half-Heusler SnNiHf
functional: r²SCAN
density: 10.54 g/cm^3
decomposition energy (negative if stable): -199 meV atom⁻¹
cohesive energy: 5.44 eV per atom
expt.: density 10.5 g/cm³ (AgAsMg type, powder, X-ray density)

Bi4MgTe7 [P-3m1]
functional: r2SCAN+rVV10
volume: 34 Å3/atom

cubic BaF$_{2}$ [#225]
functional: HSE06
calculated E$_{g}$^dir: 8.85 eV
calculated E$_{g}$^SOC: 8.72 eV
density: 4.87 g/cm^3
decomposition energy (negative if stable): -913 meV atom⁻¹
expt.: smallest direct gap 11.0 eV (far-UV reflectance), band gap 10.5 eV, density 4.89 g/cm³ (fluorite, single crystal)

monoclinic Ba$_{2}$SiSe$_{4}$ [#11]
functional: r²SCAN
volume: 31 Å3/atom

Hf3Sn [I4/mmm], (112) surface
functional: r²SCAN
specific surface energy: 1.6 J/m²

rhombohedral Sn$_{2}$Ni$_{2}$TiSc (01$\bar{1}$2) [#160], spin polarization neglected
functional: r²SCAN
specific surface energy: 1.6 J/m²

tetragonal Nb$_{2}$Ta$_{2}$Ti (001) [#139]
functional: r²SCAN
remark: on the Ti side of (001), next to Ti
r2SCAN E$_{act}$ for NH$_{3}$_ads dissociation: 0.64 eV
E$_{TS}$ for NH$_{3}$ dissociation in r2SCAN: -0.292 eV

monoclinic ScCa$_{15}$Sr$_{8}$Sb$_{16}$ [#8]
functional: HSEsol
formation energy: -1.2 eV per atom

triclinic Y$_{4}$Cu$_{4}$W$_{7}$O$_{32}$S [#1]
functional: HSE06
calculated energy band gap: 2.7 eV

orthorhombic Sc$_{4}$S$_{3}$ (201) [#65]
functional: r²SCAN
remark: on (201), next to Sc
r2SCAN E$_{act}$ for NH$_{3}$_ads dissociation: 0.81 eV
r2SCAN final-state (FS) energy of NH$_{3}$ split into neighbouring adsorbates: -2.20 eV
E$_{TS}$ for NH$_{3}$ dissociation in r2SCAN: -0.089 eV

Pd6Ag2S [Fm-3m]
functional: HSE06
calculated energy band gap: 0.0 eV

RhPd3Si8 [Pm-3m], (111) surface
functional: r²SCAN
specific surface energy: 0.9 J/m²

V3SiN [Cmcm]
functional: r2SCAN+rVV10
density: 5.79 g/cm^3
decomposition energy (negative if stable): 33 meV atom⁻¹
cohesive energy: 5.82 eV per atom
density of states at the Fermi energy: 0.54 per eV per atom

tetragonal TaTi$_{2}$Ge$_{2}$ [#127]
functional: r²SCAN
modulus of elasticity in shear: 98 GPa
E: 245 GPa

rhombohedral Zn$_{3}$RhMg$_{2}$ (10$\bar{1}$1) [#166]
functional: r²SCAN
WF: 3.6 eV

Hf [Fm-3m], (111) surface
functional: r²SCAN
specific surface energy: 1.8 J/m²

rhombohedral Zn$_{16}$PdY$_{2}$ (0001) [#160]
functional: r²SCAN
molecular CH$_{4}$ adsorption energy (DFT, r2SCAN): -0.21 eV

orthorhombic VMnCuO$_{4}$ [#63]
functional: r2SCAN+U
bulk modulus K: 121 GPa

AuCu3-type In$_{3}$Y (110) [#221]
functional: LDA
specific surface energy: 1.0 J/m²

monoclinic BiSn$_{2}$Zn$_{2}$P$_{3}$ [#5], point defect v$_\text{Zn}^{0}$, Zn-rich limit
functional: r2SCAN+rVV10
formation energy: 1.5 eV

ZrMnIr [Imma]
functional: r²SCAN
equilibrium crystal shape (ECS) elongation: 1.01
particle flatness (Wulff model): 1.06
fractional area of the dominant set of symmetry-equivalent faces on the Wulff polyhedron: 28 %
Wulff-averaged surface energy: 2.231 J/m²
nanoparticle formation energy (size 5 nm): -0.426 eV per atom
Wadell sphericity of the Wulff polyhedron: 0.97

orthorhombic ZrY$_{4}$N$_{5}$ [#71]
functional: r²SCAN
remark: metallic, and in good metals electrons carry most of the heat
Debye-averaged speed of sound: 5.27 km/s
max. P-wave velocity V$_{P}$ over all directions: 7.86 km/s
minimum acoustic velocity v$_{min}$ over all propagation directions: 4.71 km/s
characteristic acoustic impedance of the polycrystalline material: 47.8 MRayl
Cahill minimum thermal conductivity κ$_{min}$ at 300 K: 1.29 W m⁻¹ K⁻¹

monoclinic Fe$_{4}$Bi$_{3}$LaO$_{12}$ [#6]
functional: r2SCAN+U
formation energy: -1.8 eV per atom

monoclinic PbBa$_{15}$O$_{4}$F$_{24}$ (20$\bar{3}$) [#8]
functional: r²SCAN
specific surface energy: 0.4 J/m²

tetragonal Al$_{2}$Ca$_{3}$O$_{6}$ [#139]
functional: r²SCAN
formation energy: -3.3 eV per atom
expt.: Al2Ca3O6 (Pa-3): formation enthalpy -3587.8 kJ/mol, or -3.3805 eV/atom (298.15 K)

hexagonal SnLiP [#186]
functional: r2SCAN+rVV10
volume: 24 Å3/atom

tetragonal Ag2BeGeSe4 [I-4]
functional: r²SCAN
modulus of elasticity in shear: 18 GPa
E: 50 GPa

orthorhombic Ga$_{2}$YGdO$_{6}$ [#26]
functional: r²SCAN
formation energy: -3.0 eV per atom

tetragonal AlMg$_{2}$AgTe$_{4}$ [#121], point defect Cl$_\text{i}$
functional: r2SCAN+rVV10, against HSE06's band edges
donor level below the CBM: 1.86 eV
acceptor level above the VBM: 0.82 eV
depth of the defect's deepest level from the nearer band edge: 0.82 eV

MgCdZn2Se4 [I-4]
functional: r2SCAN+rVV10
Wulff-averaged surface energy: 0.55 J/m²
fractional area of the dominant set of symmetry-equivalent faces on the Wulff polyhedron: 67 %
particle flatness (Wulff model): 1.01
equilibrium crystal shape (ECS) elongation: 1
Wadell sphericity of the Wulff polyhedron: 0.905
nanoparticle formation energy (size 5 nm): -0.836 eV per atom

tetragonal ordered Hf$_{0.5}$Zr$_{0.5}$C [#123]
functional: r²SCAN
volume: 13 Å3/atom

monoclinic GaMgAgTe$_{3}$ [#9]
functional: the study of doping limits (r2SCAN+rVV10, against HSE06's band edges)
p-type doping limit above the VBM: 0.23 eV
E$_{C}$ − E$_{F}$ at the n-type doping limit: 0.665 eV